DFT results

* Co2 La1 Lu1 Si2 (Imma), -2.4% uniaxial strain along [100]: GGA-PBEsol (remark: without LO-TO splitting) highest Γ-point phonon frequency 404 cm-1
* Cu1 Ga1 Ni2 (I-4m2): GGA-PBEsol (remark: without LO-TO splitting) highest Γ-point phonon frequency 270 cm-1
* ordered SnS0.5Se0.25Te0.25 (R3m): MACE-MPA-0 (machine-learned potential) (remark: without LO-TO splitting) highest Γ-point phonon frequency 211 cm-1
* Rh1 Ta5 (P4/mmm), -2% biaxial strain in the (001) plane: GGA-PBEsol (remark: without LO-TO splitting) highest Γ-point phonon frequency 195 cm-1
* Cu4 Pt1 Ti1 (F-43m), +4.5% shear strain between [110] and [001]: PET-OMat-S (machine-learned potential) (remark: without LO-TO splitting) highest Γ-point phonon frequency 379 cm-1
* In2 S1 Se2 (Cm): r²SCAN (remark: without LO-TO splitting) highest Γ-point phonon frequency 294 cm-1
* Ag1 S2 Y1 (P-3m1), on the lattice of YAgSe2: r²SCAN (remark: without LO-TO splitting) highest Γ-point phonon frequency 247 cm-1
* wurtzite AlN (P63mc), -0.5% uniaxial strain along [0001]: GGA-PBEsol (remark: without LO-TO splitting) highest Γ-point phonon frequency 716 cm-1 [measured: AlN (F-43m): highest zone-centre phonon 646 cm⁻¹ (film, infrared spectroscopic ellipsometry)]
* S1 W2 (P4/nmm): BEEF-vdW (remark: without LO-TO splitting) highest Γ-point phonon frequency 257 cm-1
* LiZn2GaCd (I-4m2): PET-MAD-S 1.6 (machine-learned potential) (remark: without LO-TO splitting) highest Γ-point phonon frequency 242 cm-1
* C1 O1 V2 (R3m): PET-OMAD-S (machine-learned potential) (remark: without LO-TO splitting) highest Γ-point phonon frequency 746 cm-1
* ordered Mg0.5Cd0.5O (R-3m): r²SCAN+D4 (remark: without LO-TO splitting) highest Γ-point phonon frequency 522 cm-1
* AuGaTe2 (I-42d), on the lattice of AuInTe2: GGA-PBEsol (remark: without LO-TO splitting) highest Γ-point phonon frequency 167 cm-1
* Be1 Na1 Sb1 (P-6m2): GGA-PBEsol (remark: without LO-TO splitting) highest Γ-point phonon frequency 529 cm-1
* CaLaAuGa (F-43m): GGA-PBEsol (remark: without LO-TO splitting) highest Γ-point phonon frequency 173 cm-1
* Ir1 Pt1 (P4/nmm): HSE (remark: without LO-TO splitting) highest Γ-point phonon frequency 218 cm-1